Calculations on monoclinic Rb2CeI4Cl2 (C2/m) with r²SCAN+rVV10 yield a volume of 39.1 Å³/atom.
With r²SCAN+rVV10, we obtain for NaCaB5O6(OH)6·5H2O (P-1) a volume of 8.2 Å³/atom. As measured, NaCaB5O6(OH)6·5H2O (P-1) has a volume of 8.61 Å³/atom (diffraction).
Calculations on trigonal K3Ca2VF9 (P-3m1) with r²SCAN+U yield a volume of 16.1 Å³/atom.
Calculations on orthorhombic LaPoBr (Pnma) with r²SCAN+rVV10 yield a volume of 31.5 Å³/atom.
Calculations on hexagonal V4InGaC2 (P-6m2) with r2SCAN yield a volume of 12.5 Å³/atom.
With r2SCAN, we obtain for orthorhombic Ca12Zn5In (Immm) a volume of 31.0 Å³/atom.
With r2SCAN, we obtain for orthorhombic Sr3Pd2Ag3 (Cmcm) a volume of 25.8 Å³/atom.
Calculations on Pt6Cu2Al (P42/mnm) with r2SCAN yield a volume of 14.2 Å³/atom.
With r2SCAN, we obtain for rhombohedral YSc2Fe9 (R-3m) a volume of 14.7 Å³/atom.
With r2SCAN, we obtain for rhombohedral Al2Hf5N3 (R-3m) a volume of 14.8 Å³/atom.
With r2SCAN, we obtain for LaPuZn2Sb2O2 (P4mm) a volume of 21.0 Å³/atom.
Calculations on tetragonal Sr2Pd4AgIn3 (P-4m2) with r2SCAN yield a volume of 23.1 Å³/atom.
Calculations on Ni3Zn5 (I4/mmm) with r2SCAN yield a volume of 12.1 Å³/atom.
Calculations on cubic Cs2PoBr6 (Fm-3m) with r²SCAN+rVV10 yield a volume of 36.5 Å³/atom. Experimentally, it has a volume of 36.87 Å³/atom (diffraction).
Calculations on orthorhombic CsYMnSe3 (Cmcm) with r²SCAN+rVV10 yield a volume of 30.2 Å³/atom.
With r2SCAN, we obtain for monoclinic Ba3Au2Zn4 (C2/m) a volume of 28.0 Å³/atom.
Calculations on Pt2ZrGa (Fm-3m) with r2SCAN yield a volume of 16.8 Å³/atom.
With r2SCAN, we obtain for triclinic In2Ga5Al (P-1) a volume of 20.5 Å³/atom.
With r²SCAN+rVV10, we obtain for Ag2GaGeSe4 (I-4) a volume of 25.6 Å³/atom.
Calculations on tetragonal Ni12Al3Si (P4/mmm) with r2SCAN yield a volume of 10.8 Å³/atom.
With r2SCAN, we obtain for Nd2Ni12P7 (P-6) a volume of 12.6 Å³/atom.
Calculations on trigonal Pd4PtCu7 (P-3m1) with r2SCAN yield a volume of 13.1 Å³/atom.
Calculations on Cs2HgBiH (P21/m) with r²SCAN+rVV10 yield a volume of 38.5 Å³/atom.
Calculations on cubic Zr2TcRu (Fm-3m) with r2SCAN yield a volume of 17.4 Å³/atom.
Calculations on monoclinic Mg8PdZn2 (C2/m) with r2SCAN yield a volume of 19.4 Å³/atom.
Calculations on monoclinic Mn(BF4)2 (C2/m) with r²SCAN+U+rVV10 yield a volume of 11.1 Å³/atom. In the lab, Mn(BF4)2 (Pnma) shows a volume of 11.58 Å³/atom (diffraction).
Calculations on orthorhombic Cu2ZrGe (Cmcm) with r2SCAN yield a volume of 15.1 Å³/atom.
With r2SCAN, we obtain for SrRuIrB2 (I-4m2) a volume of 16.7 Å³/atom.
Calculations on orthorhombic CsErCuSe3 (Cmcm) with r²SCAN+rVV10 yield a volume of 28.1 Å³/atom.
With r²SCAN+rVV10, we obtain for orthorhombic Rb2GaAlTe4 (Fddd) a volume of 38.1 Å³/atom.
With r2SCAN, we obtain for orthorhombic Hg(HF2)2 (Fddd) a volume of 10.9 Å³/atom.
With r²SCAN+rVV10, we obtain for rhombohedral Sn2TeSe2 (R-3m) a volume of 27.7 Å³/atom.